Calculated properties

matlockite-type PbBrF
functional: BLYP
remark: it relaxed far from the starting structure; from a calculation that gave no moduli
stiffness matrix element C11: 33.3 GPa
stiffness matrix element C12: 9.7 GPa
stiffness matrix element C13: 0.0 GPa
stiffness matrix element C33: 0.0 GPa
stiffness matrix element C44: 0.0 GPa
stiffness matrix element C66: 10.5 GPa

LiYbW2O8 (P2/c)
functional: hybrid DFT (HSE06)
calculated minimum vertical gap between the valence and conduction bands: 4.53 eV

tetragonal YPO₄
functional: revPBE
atomic volume: 12.6 Å3/atom
lab value: volume 11.87 Å³/atom (diffraction)

monoclinic SrCrO₄ (P2₁/c)
functional: BLYP
heat of formation: -2.58 eV per atom
lab value: formation enthalpy -2.479 eV/atom (monoclinic)

rhombohedral Ca₂N (R3̄m)
functional: rVV10
rigidity modulus μ of the isotropic aggregate: 16.1 GPa
orientation-averaged Young's modulus: 42.0 GPa
ν_iso: 0.305
stiffness matrix element C11: 103 GPa
stiffness matrix element C12: 28.4 GPa
stiffness matrix element C13: 6.6 GPa

K2CuIn3Se6 (C2/c)
functional: r²SCAN+D4
lattice parameter a: 11.498 angstrom
unit cell dimension b: 11.507 angstrom
c-axis lattice parameter: 21.280 angstrom
∠(a, c): 97.86 °

B1 MgS
functional: PET-OMat (a learned potential that was trained on PBE), at its own relaxed structure and not DFT's
atomic volume: 17.8 Å3/atom
lab value: volume 17.61 Å³/atom (diffraction)

face-centered tetragonal In
functional: DFT (PBE)
stiffness matrix element C33: 38.9 GPa
stiffness matrix element C44: 5.5 GPa
stiffness matrix element C66: 3.1 GPa
lab value: C33 44.6 GPa (tetragonal, In type), C44 6.5 GPa (single crystal), C66 12.2 GPa (tetragonal, single crystal, 300 K, adiabatic)